1. monoclinic Co1 Fe5 Mn1 in Cm, monoclinic, +0.5% (100) biaxial strain: GGA-PBE N(E) within ~0.2 eV of EF 0.952 states/eV per atom, spin polarization ratio near the Fermi energy 41.28 %, highest spin moment of any atom 2.451 μ_B, total energy per atom referenced to zero strain 0.781 meV/atom, mean in-plane normal stress in the tension-positive convention 1.894 GPa
2. orthorhombic Au3 Cu4 in Imm2, orthorhombic: EAM (force field) (remark: doubtful: it relaxed to a cell whose proportions differ from the given one's by over 8%) compression modulus 197 GPa
3. VNbO4 in I41md, spins ferromagnetic: RPBE N(E) within ~0.4 eV of EF 0.379 states/eV per atom, spin polarization ratio near the Fermi energy 90.00 %, highest spin moment of any atom 1.348 μ_B
4. alpha-cristobalite silica: MACE-MPA-0 (machine-learned potential) atomic volume 15.5 Å³/atom [experiment: volume = 14.27 Å³/atom (296 K, diffraction)]